DFT results

## Rb2MgMnF6 in P4/mmm, +1.5% biaxial strain in the (001) plane
PBEsol+SOC results
remark: not the ground state
magnetization M: 0.50 μB/atom

## tetragonal Pd2Si2U in I4/mmm, +3.6% equibiaxial strain in (001)
r2SCAN results
magnetization M: 0.00 μB/atom

## rhombohedral Mn3Te8V in R-3m
HSE06 results
magnetization M: 0.89 μB/atom

## BaVO2H in P4/mmm
HSE06 results
magnetization M: 0.00 μB/atom

## orthorhombic AlBaO4Pr in Fmm2
PBEsol results
magnetization M: 0.29 μB/atom

## AgNaMnTe2 in F222
HSE06 results
magnetization M: 0.00 μB/atom

## cubic CoTi in Pm-3m, -3.6% strain along [111], no Poisson relaxation
HSE06 results
remark: doubtful
magnetization M: 0.44 μB/atom

## cubic Mn4NbTi in F-43m
TASK results
remark: doubtful
magnetization M: 1.48 μB/atom

## monoclinic CrFe3V8 in C2/m, with the lattice vectors of V8CrW3
PBEsol results
magnetization M: 0.15 μB/atom

## orthorhombic Co7Ni2 in Immm, with the lattice vectors of Ni2Cu7
PBEsol results
magnetization M: 1.44 μB/atom

## tetragonal MnNiPt6 in P4/mmm
HSE06 results
magnetization M: 0.79 μB/atom

## tetragonal MnSb2Yb in P4/nmm, ↑↑↓↓ spin order
BLYP results
remark: 4f moments left out
magnetization M: 0.00 μB/atom

## orthorhombic Ag6CoCu5 in Immm, with the lattice vectors of CoPt6Cu5
PBEsol results
magnetization M: 0.12 μB/atom

## NbW2Mo3Co7 in R3m
r2SCAN results
magnetization M: 0.80 μB/atom

## orthorhombic CoNi7Pd3Pt in Pmm2, with the lattice vectors of Fe3CoPtNi7
optB86b-vdW results
magnetization M: 0.63 μB/atom

## Ruddlesden–Popper Sr3V2O7 in I4/mmm, at 1.5 GPa
r2SCAN results
magnetization M: 0.17 μB/atom

## Ti2Fe2Ir2SnAl in P-4m2, -2% uniaxial strain along [110]
SCAN+rVV10 results
magnetization M: 0.13 μB/atom

## InRuO3 in Pnma
WC results
magnetization M: 0.13 μB/atom

## tetragonal Fe2La2O3S2 in I4/mmm, magnetic ordering: ferromagnetic
MVS results
magnetization M: 0.89 μB/atom

## ScNbMnFe in P42/mmc, +4.5% biaxial strain in the (001) plane
MS-PBEl results
magnetization M: 0.21 μB/atom

## tetragonal Fe4MnNiPd2 in P4/mmm, uniaxial [100] strain of -1.2%
PBEsol results
magnetization M: 1.89 μB/atom

## cubic perovskite FeO3Sr in Pm-3m, parallel magnetic moments
HSE12s results
magnetization M: 0.80 μB/atom
measured: FeO3Sr (Pm-3m): saturation moment per atom 0.7 μB (in a saturating field, 4 K, pulsed-field magnetization along [111])

## UNi5Si3 in P4/mmm
rev-vdW-DF2 results
magnetization M: 0.00 μB/atom

## MnFe2PdCo2 in P4mm
r2SCAN+rVV10 results
remark: doubtful: it relaxed to a cell whose proportions differ from the given one's by over 8%
magnetization M: 2.34 μB/atom